- trigonal Nb5WC3N3 (P3m1): PET-OMAD-S (machine-learned potential) V/N 11 Å³/atom
- L12 Fe3Ga (Pm-3m), -1.5% uniaxial strain along [111]: HISS (remark: doubtful: the cells may be in different spin or electronic states, so their differences needn't come from the stated change) magnetic moment 2.0 μB/atom
- monoclinic AsCl5 (C2/m), at 1.5 GPa: TASK m_e* 0.63 mₑ
- tetragonal MnFe2Pt2Ni5 (P4mm), -1.2% uniaxial strain along [001]: DFT-PBEsol magnetic moment 1.2 μB/atom
- orthorhombic V2Cu (Fmmm): MACE-MPA-0 (machine-learned potential) bulk elastic modulus 148 GPa
- monoclinic BaAgN (C2/c), +2.4% uniaxial strain along [010]: DFT-PBEsol V/N 22 Å³/atom
- Cu2GeSe3 (Cm), on the lattice of Cu2GeS3: HSE12 density of electronic states g(E) within roughly 0.4 eV on either side of the Fermi level 0.163 states/eV per atom
- orthorhombic Fe5Zn (Cmmm): MACE-MPA-0 (machine-learned potential) ΔE_f 0.0 eV per atom
- hexagonal Mo4AuGeC2 (P-6m2), -1.6% uniaxial strain along [11-20]: DFT-r2SCAN density of electronic states g(E) within roughly 0.2 eV on either side of the Fermi level 0.534 states/eV per atom, ΔE vs. the undeformed cell 2.386 meV/atom, uniaxial stress σ (positive in tension) -3.619 GPa
- SnCN2 (P63/mmc): WC density of electronic states g(E) within roughly 0.2 eV on either side of the Fermi level 0.044 states/eV per atom
- orthorhombic HgZnSeTe (Pmm2): DFT-HSE06 theoretical minimum direct band gap 0.684 eV
- orthorhombic BiMoN3 (Ama2): DFT-r2SCAN V/N 16 Å³/atom
- tetragonal Ti3Fe2Pd (P4/mmm): SG4 density of electronic states g(E) within roughly 0.2 eV on either side of the Fermi level 0.673 states/eV per atom, G_Hill 77.13 GPa, VRH Young's modulus 204.0 GPa, elastic constant C11 359.2 GPa, elastic constant C12 78.87 GPa, elastic constant C13 137.8 GPa
- orthorhombic CoPt2Cu3 (Pmmm): LDA (VWN) theoretical band gap 0.0 eV
- orthorhombic CSe2 (Pnma): HSE06+D3 V/N 34 Å³/atom
- monoclinic GeS3 (P21/m): r2SCAN+rVV10 mean distance between the S site and its first-shell neighbors 2.348 Å
- tetragonal TaRu, at 12 GPa: DFT-r2SCAN cell parameter a 3.008 Å, unit-cell edge length c 3.349 Å, mass per unit volume 15.45 g/cm3, average nearest-neighbor distance ⟨d_NN⟩ 2.707 Å, minimum first-shell coordination distance d_min of Ta 2.707 Å, first-shell Ta bond distance (max.) 3.349 Å; vs observed: TaRu (L1_0, P4/mmm) at ambient pressure: density 14.83 g/cm³; TaRu (P4/mmm) at ambient pressure: a = 3.155, c = 3.206 Å (diffraction)
- cubic LiZrPdAl (F-43m): DFT-PBEsol theoretical band gap 0.9 eV
- monoclinic Na2LaYTe4 (P2/m): DFT-HSE06 theoretical minimum direct band gap 1.975 eV
- triclinic C4H8N3O4P (P1): r2SCAN+D3(BJ) ΔE_f -0.7 eV per atom
- triclinic Cr2VNb2N5 (P1): DFT-HSE06 (remark: doubtful) theoretical band gap 0.0 eV
- antifluorite K2O (Fm-3m): AM05 G_Hill 13.10 GPa, VRH Young's modulus 34.09 GPa, elastic constant C11 64.21 GPa, elastic constant C12 10.68 GPa, elastic constant C44 7.76 GPa
- tetragonal Mg3TiRh4 (P4/mmm), +2.4% uniaxial strain along [001]: DFT-r2SCAN density of electronic states g(E) within roughly 0.2 eV on either side of the Fermi level 0.364 states/eV per atom, uniaxial stress σ (positive in tension) 3.567 GPa
- rhombohedral Sc2SbS (R-3m): DFT-r2SCAN density of electronic states g(E) within roughly 0.2 eV on either side of the Fermi level 0.460 states/eV per atom, avg. Fermi velocity v_F 4.779 10⁵ m/s, G_Hill 52.92 GPa, VRH Young's modulus 131.0 GPa, elastic constant C11 142.5 GPa, elastic constant C12 39.68 GPa